Calculated properties

TaNbN2 in P4/mmm | DFT-r2SCAN | formation energy: -1.04 eV per atom
Ta2Mo3 in R-3m | BLYP | formation energy: -0.17 eV per atom
Zr2RuC in P63/mmc | PET-MAD-S 1.6 (machine-learned potential) | formation energy: -0.60 eV per atom
rock-salt cadmium sulfide | DFT (LDA) | formation energy: -0.60 eV per atom [experiment: CdS (α (hexagonal), P63mc): formation enthalpy -162 kJ/mol (298 K)]
LaYO3 in P3m1 | SCAN | formation energy: -3.84 eV per atom
Ni2AgSi in Fm-3m | DFT-r2SCAN | formation energy: -0.04 eV per atom
CaAl2C2 in P-3m1 | DFT-PBE (remark: doubtful: it includes the strain energy of another functional's geometry) | formation energy: -0.25 eV per atom
TaNbMo2 in P2/m | DFT-PBEsol | formation energy: -0.09 eV per atom
Nb2BAs in P63/mmc | PET-OMAD-S (machine-learned potential) | formation energy: -0.74 eV per atom
LaScO3 in P-6m2 | DFT-PBEsol | formation energy: -3.29 eV per atom
AuAgIn in F-43m | DFT-r2SCAN | formation energy: -0.11 eV per atom
TaGaN2 in P3m1 | MACE-MPA-0 (machine-learned potential) | formation energy: -0.47 eV per atom
AgCu2Sn in P-6m2 | DFT-r2SCAN | formation energy: 0.21 eV per atom
scheelite-type lead tungstate | DFT-r2SCAN (remark: doubtful: it includes the strain energy of another functional's geometry) | formation energy: -2.09 eV per atom [experiment: formation enthalpy -1121 kJ/mol (tetragonal)]
zirconium dialuminide in P6/mmm | PET-OMat-S (machine-learned potential) | formation energy: -0.44 eV per atom [experiment: ZrAl2 (P63/mmc): formation enthalpy -147 kJ/mol (298.15 K, value recommended from a review of earlier thermodynamic measurements)]
VCoSi in F-43m | vdW-DF-cx | formation energy: -0.58 eV per atom
Ru2GeSi in Fm-3m | DFT-PBE (remark: doubtful: it includes the strain energy of another functional's geometry) | formation energy: -0.36 eV per atom
MgZn2Te3 in I-4m2 | DFT-PBE | formation energy: -0.59 eV per atom
CdMgSSe in R3m | PET-OMAD-S (machine-learned potential) | formation energy: -0.94 eV per atom
CuIr in P4/mmm | DFT-PBEsol | formation energy: 0.28 eV per atom
B2NP in P-4m2 | DFT-PBEsol | formation energy: -0.38 eV per atom
InGaAl2N4 in I-4 | PET-OMat-S (machine-learned potential) | formation energy: -0.81 eV per atom
Ag2Au in R-3m | DFT-r2SCAN | formation energy: -0.04 eV per atom
Cd3STe2 in I-4m2 | PET-MAD-S 1.6+D3(BJ) (machine-learned potential) | formation energy: -0.62 eV per atom
ScAg2Al in Fm-3m | PET-OMAD-S (machine-learned potential) | formation energy: -0.36 eV per atom
La3Zn2Ag in P-3m1 | DFT-r2SCAN | formation energy: -0.31 eV per atom
RuPtAgAl in F-43m | PET-OMAD-S (machine-learned potential) | formation energy: -0.15 eV per atom
beta-silver iodide | revTPSS (remark: doubtful: it includes the strain energy of another functional's geometry) | formation energy: -0.17 eV per atom [experiment: formation enthalpy -14.9 kcal/mol (hexagonal)]
WC-type niobium nitride in P-6m2 | PET-OMat-S (machine-learned potential) | formation energy: -1.15 eV per atom [experiment: NbN (phase not stated): formation enthalpy -237.7 kJ/mol, or -1.232 eV/atom (298 K)]
YGaN2 in P3m1 | DFT (LDA) | formation energy: -1.16 eV per atom
HfTaC2 in P4/mmm, superlattice with 1/1 periodicity | MACE-MPA-0 (machine-learned potential) | formation energy: -0.87 eV per atom
AlBNAs in R3m | PET-OMat-S (machine-learned potential) | formation energy: -0.58 eV per atom